First-principles data

| Crystal | Symmetry | Method | Result | experiment |
|---|---|---|---|---|
| mercury(II) cyanamide (HgCN2) | P21/c | rev-vdW-DF2 | length of lattice vector a 5.557 Å; cell length b 7.032 Å; unit-cell edge length c 6.944 Å; mass per unit volume 6.348 g/cc; ⟨dNN⟩ 1.443 Å; β angle of the conventional unit cell 111.9 deg | a = 5.552 Å (diffraction by Liu et al., on the paper's own axes) |
| ZrIn3Bi3Te8 | R-3m | HSE06 hybrid DFT | computed minimum direct band gap 0.611 eV | - |
| Ta5V3 | P4/mmm | WC | density of states N(E) averaged over approximately EF ± 0.2 eV 1.619 states/eV per atom | - |
| ZrCrSb | Pnma | PBEsol+DMFT | highest long-lived on-site d-electron moment in the paramagnetic (PM) phase 3.567 μB; max. d-shell μ_inst 3.811 μB | - |